Formula & Space group & System & lab value & Functional & Remark & Result \\
\hline
Rb$_2$PtS$_2$ & No. 71 & biaxially strained by +3% in the (001) plane & Rb2PtS2 (Immm): a = 3.64, b = 7.33, c = 9.87 Å (diffraction, on the paper's own axes) & DFT-PBE & - & unit cell dimension a 3.799 Å; unit-cell edge length b 7.597 Å; c-axis length 9.881 Å; density 5.009 g/cm³; ⟨d$_{NN}$⟩ 2.818 Å; smallest first-neighbour distance of sulfur 2.426 Å \\
Ni$_5$Al$_3$ & No. 65 & (001) biaxial strain, ε$_∥$ = -3%, ε$_⊥$ = 0 & - & DFT-PBEsol & doubtful: the k-mesh, or the interpolation on it, may be too coarse & average DOS within approximately ±0.2 eV of the Fermi level 0.460 states/eV per atom \\